Calculated properties

Crystal, Space group, Case, experimental value, Functional, Remark, Result
CdZn3O4, Pm, "Al substituting for Zn (site 1 of 3), 1 in 12", -, DFT-PBEsol, -, lattice constant a 5.398 Å; lattice constant b 3.278 Å; lattice constant c 5.758 Å; mean distance from the doped site to its 4 nearest neighbours 1.806 Å; change in volume per atom -0.317 %
AlGa₂Sb₃, #44, "(100)-oriented surface, 4.3 Å film", -, DFT-PBEsol, -, electron affinity 3.85 eV
Zn₃HgS₃Se, #156, "point defect Au_Hg, 1 in 4", -, DFT (LDA), "doubtful: the moment doesn't fit the electron count, so bands are partly filled on this k-mesh", net spin moment of the cell 0.560 μB; largest spin moment on one atom 0.084 μB
In2GaAsP2, Cc, "(010) surface, 12.3 Å film", -, r2SCAN+D3(BJ), -, surface energy 0.83 J/m²
HfO₂, #61, "(001)-oriented surface, 10.2 Å film", -, DFT-PBEsol, -, ionization potential 7.27 eV
NbHf₄N₅, #166, "point defect Ta_Hf (site 1 of 2), 8.33% Ta", -, DFT-PBEsol, -, density of states within about 0.4 eV of the Fermi level 0.305 states/eV per atom
CdSiP₂, #156, "point defect Cuᵢ⁰, 36-atom cell, from the pure elements", -, DFT (LDA), -, defect formation energy 0.01 eV
W₅Nb₂, #12, "(001)-oriented surface, 10.5 Å film", -, DFT-PBEsol, -, surface energy 3.71 J/m²
ZrCdCSe, #156, "(11-20)-oriented surface, 4.0 Å film", -, PBE0@PBE, -, calculated band gap 2.86 eV
Ca₂SrBaF₈, #10, -, -, DFT-PBEsol, -, volume 15.5 Å³ per atom
rhombohedral BiFeO3, R3c, "neutral Fe-on-Bi antisite, 30-atom cell", -, DFT-PBE, -, calculated widest gap near the Fermi level 0.729 eV; calculated gap between filled and empty levels 0.729 eV
CsCNS, #62, -, -, PBE0@PBE, -, calculated smallest direct gap 6.165 eV
MnP-type PdGe, #62, "(001)-oriented surface, 12.7 Å film", -, PET-OMat-S (machine-learned potential), -, surface energy 0.99 J/m²
WMoSi4, Cmme, "Ge substituting for Si (next to 1 Mo, 5 Si and 4 W), 4.17% Ge", -, DFT-PBEsol, -, density of states within about 0.4 eV of the Fermi level 0.127 states/eV per atom
NiCoFe₂, #123, "(110)-oriented surface, 4.1 Å film", -, DFT-PBEsol, "doubtful: the cells may differ in a second way, such as a distortion that only some of them made, so their differences needn't come from the stated change", density of states within about 0.2 eV of the Fermi level 0.792 states/eV per atom; spin polarisation near the Fermi level -60.18 %; largest spin moment on one atom 2.878 μB
Ga₃AsPSb, #1, -, -, PBEsol+D3, -, volume 23.6 Å³ per atom
rock-salt MgSe, Fm-3m, "(001) surface, 8.2 Å film", -, DFT-PBE, -, ionization potential 5.51 eV
CrVH, #8, "(010)-oriented surface, 7.2 Å film", -, DFT-PBE, doubtful, density of states within about 0.2 eV of the Fermi level 0.789 states/eV per atom
PdNiAg2, Pmmm, "(110) surface, 9.1 Å film", -, EAM (force field), -, surface energy 1.15 J/m²
Au, Im-3m, "(110) surface, 11.5 Å film", -, DFT-PBE, -, density of states within about 0.2 eV of the Fermi level 0.307 states/eV per atom
Ge₂SSe, #26, "two-dimensional (2D) nanosheet, 4 layers", "bulk Ge2SSe (alloy, Pnma): smallest direct gap 1.38 eV (polarised absorption and photoreflectance)", HSE06@PBE, -, calculated smallest direct gap 1.356 eV
AlScN₂, #156, "point defect Nᵢ⁰, 36-atom cell", -, B3LYP, doubtful, calculated widest gap near the Fermi level 2.137 eV
InGaZnO4, R3m, "Mg substituting for Zn, 1 in 7", -, SevenNet-0 (machine-learned potential), -, substitution energy -2.54 eV
delta′-Ti2N, I41/amd, "(001) surface, 4.4 Å film", -, rev-vdW-DF2, -, work function 3.51 eV
SnCa₂O₄, #55, "(010)-oriented surface, 4.8 Å film", -, DFT-PBE, doubtful: it includes the strain energy of another functional's geometry, surface energy 1.29 J/m²
Cr₂CdSe₄, #141, "point defect As_Se, 1 in 16", -, RPBE, -, net spin moment of the cell 23 μB; largest spin moment on one atom 3.183 μB
CuNi, #221, -, -, PET-OMat-S (machine-learned potential), -, volume 11.2 Å³ per atom
NbTiBa₂S₆, #164, "(10-10)-oriented surface, 17.5 Å film", -, DFT-PBE, -, work function 3.68 eV
Sn₃SeTe₂, #164, "(11-20)-oriented surface, 4.5 Å film", -, DFT-PBEsol, -, ionization potential 4.68 eV
Ru, -, "(10-10)-oriented slab, about 12 Å thick, with Fe for the outermost Ru", -, DFT-PBEsol, -, density of states within about 0.2 eV of the Fermi level 1.119 states/eV per atom; spin polarisation near the Fermi level -14.52 %; largest spin moment on one atom 2.500 μB
FeNi6, C2/m, "(100) surface, 4.1 Å film", -, DFT-PBE, -, net moment 1.02 μB per atom
NbTiSi₄, #38, "(010)-oriented surface, 3.5 Å film", -, DFT-PBEsol, -, surface energy 2.28 J/m²